First-principles data

Crystal & Space group & Method & V/N [Å³/atom] & experiment \\
\hline
Ag$_{4}$ZnF$_{6}$ (silver zinc fluoride) & P4/mnc, no. 128 & r2SCAN meta-GGA & 13.8 & - \\
CsAg3Cl6 & P1 & r2SCAN+rVV10 & 25.4 & - \\
Mg2TiZn6 & P6/mmm & r2SCAN meta-GGA & 15.8 & - \\
K$_{2}$LiGa$_{3}$F$_{12}$ (potassium lithium gallium fluoride) & R$\bar{3}$m, no. 166 & r2SCAN meta-GGA & 14.2 & - \\
C$_{8}$H$_{12}$ClNO$_{2}$ & Cc, no. 9 & r2SCAN+rVV10 & 9.5 & volume = 10.14 Å³/atom (293 K, diffraction) \\
intermetallic Mg$_{4}$Pt$_{2}$In$_{3}$ & C2/m, no. 12 & r2SCAN meta-GGA & 20.0 & - \\
LaZn$_{2}$Sb$_{2}$ (lanthanum zinc antimonide) & P$\bar{3}$m1, no. 164 & r2SCAN+rVV10 & 26.0 & - \\
intermetallic Ag$_{3}$Au$_{4}$Sn & I4/mmm, no. 139 & r2SCAN meta-GGA & 18.1 & - \\
intermetallic ScTa$_{6}$Sn$_{6}$ & P6/mmm, no. 191 & r2SCAN meta-GGA & 20.9 & - \\
CsAsCl$_{6}$ & C2/c, no. 15 & r2SCAN+rVV10 & 27.4 & - \\
intermetallic Ni$_{3}$Cu & Imm2, no. 44 & r2SCAN meta-GGA & 10.7 & - \\
KTcCl3 & C2/c & r2SCAN+rVV10 & 24.6 & - \\
Zr4CoSn & P4/mcc & r2SCAN meta-GGA & 20.9 & - \\
CsCdPbAs$_{2}$ (cesium cadmium lead arsenide) & C2/m, no. 12 & r2SCAN+rVV10 & 30.7 & - \\
Y$_{3}$RhTe (yttrium rhodium telluride) & P2$_{1}$/m, no. 11 & r2SCAN+rVV10 & 28.7 & - \\
SrGaIrO$_{5}$ (strontium gallium iridium oxide) & C2/c, no. 15 & r2SCAN meta-GGA & 13.0 & - \\